monoclinic KO12P4Tb (space group P21)
functional: r2SCAN
refractive indices for light polarised (at θ = 49° from z and φ = 0° from x): 1.618
refractive indices for light polarised (at θ = 41° from z and φ = 180° from x): 1.625

α-eucryptite (LiAlSiO4) (space group R3)
functional: r2SCAN
refractive indices for light polarised (across c): 1.576
refractive indices for light polarised (along c): 1.589
observed: refractive index 1.572 (for visible light polarised in the basal plane), refractive index 1.586 (for visible light polarised along c)

orthorhombic AlGaO3 (space group Pna21)
functional: r2SCAN
refractive indices for light polarised (along a): 1.870
refractive indices for light polarised (along b): 1.864
refractive indices for light polarised (along c): 1.839

monoclinic Na2O4SiZn (space group Pc)
functional: r2SCAN
refractive indices for light polarised (at θ = 2° from z and φ = 0° from x): 1.615
refractive indices for light polarised (at θ = 88° from z and φ = 180° from x): 1.627

AlSbO4 (space group I41md)
functional: r2SCAN
refractive indices for light polarised (across c): 1.900
refractive indices for light polarised (along c): 1.960

tetragonal Al2GeMgN4 (space group I-42m)
functional: r2SCAN
refractive indices for light polarised (across c): 2.108
refractive indices for light polarised (along c): 2.155

24R-CSi (space group R3m)
functional: r2SCAN
refractive indices for light polarised (across c): 2.562
observed: CSi (α, P63mc): refractive index 2.654 (in the basal plane, 298 K)

monoclinic AlCaN3Si (space group P21)
functional: r2SCAN
refractive indices for light polarised (along a): 2.080
refractive indices for light polarised (along b): 2.098
refractive indices for light polarised (at θ = 1° from z and φ = 180° from x): 2.125

rhombohedral Al4CuInS8 (space group R3m)
functional: r2SCAN
refractive indices for light polarised (across c): 2.519
refractive indices for light polarised (along c): 2.540